{"formula": "MgAu2In2", "sg": "Pmmn", "xc": "r²SCAN", "energy of formation [eV per atom]": -0.41}
{"formula": "NaPF6 (sodium hexafluorophosphate)", "sg": "Fm-3m", "xc": "r²SCAN", "shear modulus [GPa]": 11, "Young's modulus [GPa]": 29}
{"formula": "GaSiO3", "sg": "P-31m", "xc": "HSE06", "computed least direct gap [eV]": 5.44, "computed band gap with spin-orbit coupling [eV]": 5.44}
{"formula": "B20 rhodium monosilicide", "xc": "r2SCAN+DMFT at 600 K with a fixed double counting, paramagnetic", "paramagnet's gap by DMFT [eV]": 0.0, "mass enhancement by DMFT": 1.07, "electronic heat capacity coefficient γ by DMFT, per formula unit [mJ/(mol K²)]": 0.8, "instantaneous local moment by DMFT [μB]": 1.129, "lasting local moment by DMFT [μB]": 0.00}
{"formula": "HfMn", "sg": "Pm-3m", "xc": "r²SCAN", "energy of formation [eV per atom]": -0.01}
{"formula": "VO2(B)", "sg": "C2/m", "experiment": "volume 11.42 Å³/atom (diffraction)", "xc": "HSE06", "volume [Å³ per atom]": 11.3}
{"formula": "ordered Rb0.5Li0.5FeSi2O6", "sg": "C2", "xc": "r2SCAN+U", "density [g/cm³]": 3.73, "energy above competing phases [meV/atom]": 81}
{"formula": "MgTiN2", "sg": "R-3m", "xc": "r2SCANh", "energy of formation [eV per atom]": -1.59}
{"formula": "D019 trititanium aluminide (0001)", "xc": "r²SCAN", "work function [eV]": 4.32}
{"formula": "CaCu3Sn4O12", "sg": "Im-3", "case": "element: Cu", "xc": "r2SCAN+U+V (U and V by linear response)", "band gap by r2SCAN+U+V [eV]": 2.57}
{"formula": "W2Si", "sg": "Fddd", "xc": "PBEsol", "net moment [μB per atom]": 0.00}
{"formula": "C15 HfCo2 (111)", "xc": "r²SCAN", "surface energy [J/m²]": 2.70}
{"formula": "YMoF6", "sg": "R-3", "xc": "r²SCAN", "largest atomic moment [μB]": 1.73, "magnetisation [T]": 0.00, "lead of parallel spins over the best other order [meV per magnetic atom]": -2}
{"formula": "hafnium tin carbide MAX phase", "experiment": "density 11.8 g/cm³ (theoretical density from lattice parameters)", "xc": "r²SCAN", "density [g/cm³]": 11.70, "energy above competing phases [meV/atom]": -25, "cohesive energy [eV/atom]": 6.77, "states at Fermi level [per eV per atom]": 0.37}
{"formula": "Th2NiC2", "sg": "I4/mmm", "xc": "r²SCAN", "net moment [μB per atom]": 0.00}
{"formula": "Li2Ga7", "sg": "Cm", "xc": "r²SCAN", "volume [Å³ per atom]": 18.8}
{"formula": "LiSCN (lithium sulfocyanate)", "sg": "Pnma", "xc": "HSE06", "computed band gap [eV]": 4.57}
{"formula": "Ca2SF2", "sg": "P-3m1", "xc": "r²SCAN", "density [g/cm³]": 2.89, "energy above competing phases [meV/atom]": 35, "cohesive energy [eV/atom]": 5.27}
{"formula": "C6H8O2N3Cl", "sg": "P21/c", "xc": "r2SCAN+D4", "bulk modulus [GPa]": 12}
{"formula": "Na3BN2", "sg": "P21/c", "xc": "the RPA on formation and cohesion (on r2SCAN's orbitals)", "cohesive energy by the RPA [eV per atom]": 3.65, "formation energy by the RPA [eV per atom]": -0.63}
{"formula": "MgZn2Te3", "sg": "Cc", "case": "gap: HSE06, wavelength: 365, thickness: 500", "xc": "r2SCAN with independent particles and HSE06's gap, at long wavelengths", "long-wave refractive index by independent particles": 2.56, "long-wave birefringence by independent particles": 0.008}
{"formula": "delafossite KErSe2", "xc": "r2SCAN+rVV10", "remark": "4f moments left out", "net moment [μB per atom]": 0.00}
{"formula": "BaCd", "sg": "Pm-3m", "xc": "r²SCAN", "volume [Å³ per atom]": 38.1}
{"formula": "KNiPO4 (potassium nickel phosphate)", "sg": "Pna21", "xc": "r2SCAN+U", "net moment [μB per atom]": 0.00}
{"formula": "double perovskite lanthanum magnesium titanate", "case": "no spin", "xc": "r²SCAN", "energy of formation [eV per atom]": -3.57}
{"formula": "Ti8RhCu3", "sg": "P4/mmm", "xc": "r²SCAN", "bulk modulus [GPa]": 142}
{"formula": "ScPd2B (11-23)", "sg": "P6222", "xc": "r²SCAN", "surface energy [J/m²]": 1.91}
{"formula": "Ba2CoGe2O7", "sg": "C2/c", "experiment": "Ba2CoGe2O7 (P-421m): saturation moment per atom 0.2583 μB (in a saturating field, along c, 0.5 K, pulsed-field magnetization)", "xc": "r2SCAN+U", "net moment [μB per atom]": 0.00}
{"formula": "ordered Hg0.5Zn0.5Se0.5S0.5", "sg": "R3m", "xc": "AFQMC on cohesion (with the RPA's size correction)", "cohesive energy by AFQMC [eV per atom]": 2.45, "share of the cohesive energy that comes from correlation [%]": 48}
{"formula": "Cu2MgSnTe4", "sg": "I-42m", "xc": "r2SCAN+rVV10", "volume [Å³ per atom]": 29.5}
{"formula": "dmitryivanovite (calcium monoaluminate)", "xc": "diffusion Monte Carlo on cohesion (with LDA's fixed nodes, against r2SCAN)", "correction by diffusion Monte Carlo to the cohesive energy [eV per atom]": -0.01}
{"formula": "LaPtSi2", "sg": "Cmcm", "xc": "r²SCAN", "density of Pt d states at the Fermi level [per eV per Pt atom]": 0.169}